Simulation summary

[DFT-r2SCAN] SrNi4Si4 (I4/m): V/N = 15 Å³ per atom
[DFT-PBE] W2Ru5SnB2 (Cmmm): ρ = 12.46 g/cm³, cohesive energy per atom = 6.71 eV atom⁻¹, electronic density of states at the Fermi level N(EF) = 0.30 per eV per atom
[DFT-PBE] Na2GeO3 (Cmc2_1): formation energy = -1.8 eV atom⁻¹
[DFT-r2SCAN] Co3CrO4(OH)4 (P2_12_12_1): highest magnetic moment on any atom = 2.34 Bohr magnetons, μ0M = 0.00 T, E(lowest non-FM order) − E(FM) = -6 meV per magnetic atom
[DFT-r2SCAN] Li4Al5O8 (R3m): net spin moment = 0.0 μ_B/atom
[r2SCAN+U] Fe3O4 (C2/c): formation energy = -1.6 eV atom⁻¹ [experiment: Fe3O4 (Fd-3m): formation enthalpy = -1120 kJ/mol (298 K, thermochemical tables)]
[DFT-r2SCAN] La2CdSe4 (I-42d): net spin moment = 0.0 μ_B/atom
[r2SCAN+rVV10] PtSnBr6 (R3): V/N = 31 Å³ per atom